Calculated properties

According to LDA, MnPBr [Pca2₁] (ferromagnetically ordered) (remark: doubtful) has an E_f of -0.27 eV per atom.
According to PBE+D3, PbSn₃In₄ [I4̄2m] (remark: doubtful: it includes the strain energy of another functional's geometry) has an E_f of 0.04 eV per atom.
According to r²SCAN, AlGaP2O8 [C2] has an E_f of -2.58 eV per atom.
According to PBEsol, GeSi₂O₆ [C222] has an E_f of -2.44 eV per atom.
At the MACE-MPA-0 (machine-learned potential) level, GeCTe₄ [Cc] shows an E_f of 0.45 eV per atom.
According to r²SCAN, Lu₃C₂I [P3̄m1] has an E_f of -0.91 eV per atom.
According to r2SCAN+rVV10, TaAl₂PO₈ [P2] (remark: doubtful: it includes the strain energy of another functional's geometry) has an E_f of -2.93 eV per atom.
According to revPBE, Ti2Pt2S7Se [Cm] (remark: doubtful: it includes the strain energy of another functional's geometry) has an E_f of -0.70 eV per atom.
According to r²SCAN, Pt₃TiSi₄ [Pm] has an E_f of -0.63 eV per atom.
According to PBE, a sheet of ZnSnS2 has an E_f of -0.48 eV per atom.
At the r²SCAN level, InAgCa₆ [P6̄m2] shows an E_f of -0.15 eV per atom.
At the PBE level, AlCoMoTi [Pmmm] shows an E_f of -0.26 eV per atom.
According to PBEsol, TiZrW₂N₄ [Pmm2] has an E_f of -1.01 eV per atom.
At the LDA level, AgLiCl₂ [P4/mmm] (remark: doubtful: it includes the strain energy of another functional's geometry) shows an E_f of -1.24 eV per atom.
According to MACE-MPA-0 (machine-learned potential), Tl₂Na₄CSe [R3̄m] has an E_f of 0.15 eV per atom.
According to r²SCAN, Ba3ZrSn2O9 [Cmmm] has an E_f of -2.90 eV per atom.
According to PET-OMat-S (machine-learned potential), Ag₃ScC [Pm3̄m] has an E_f of 0.58 eV per atom.
According to r²SCAN, CoRuNi2 [C2/m] (remark: doubtful: it includes the strain energy of another functional's geometry) has an E_f of 0.13 eV per atom.
At the PBE+U level, ScVGe2O7 [Cmme] shows an E_f of -2.58 eV per atom.
According to PBE, Al₄Fe₈Y [I4/mmm] has an E_f of -0.23 eV per atom.
According to PET-OMAD-S (machine-learned potential), Ga₅Li₂ [P4/mbm] has an E_f of -0.19 eV per atom.
At the PBEsol level, Pt₃Mn₃SbP₂ [P6̄] (remark: doubtful: it includes the strain energy of another functional's geometry) shows an E_f of -0.21 eV per atom.
According to PBEsol, Fe3Co5Pt8 [Amm2] has an E_f of -0.12 eV per atom.
At the MACE-MPA-0 (machine-learned potential) level, Ga₂NAs [R3m] shows an E_f of -0.14 eV per atom.
At the r²SCAN level, PbBaPBr [Pmm2] shows an E_f of -0.97 eV per atom.
According to PBE, Al3B5N4P4 [Cm] has an E_f of -0.34 eV per atom.
According to PBE, HfAl₂MgO₆ [P4/mmm] has an E_f of -2.61 eV per atom.
According to PBEsol, AlGaTi₂ [Pmmm] has an E_f of -0.47 eV per atom.
At the r²SCAN level, Ge₇Sn [Pmn2₁] shows an E_f of 0.06 eV per atom.
At the AM05 level, Sn₂Li₇ [Cmmm] shows an E_f of -0.36 eV per atom. Measurements on it find a formation enthalpy of -360.9 kJ/mol, or -0.4156 eV/atom (powder, calorimetry).
According to rSCAN, TiO2 [P3221] has an E_f of -3.18 eV per atom. Experimentally, TiO2 (phase not stated) has a formation enthalpy of -944.7 kJ/mol (298 K).
At the PBE level, PZT 50/50 [R3m] (remark: doubtful: it includes the strain energy of another functional's geometry) shows an E_f of -2.39 eV per atom.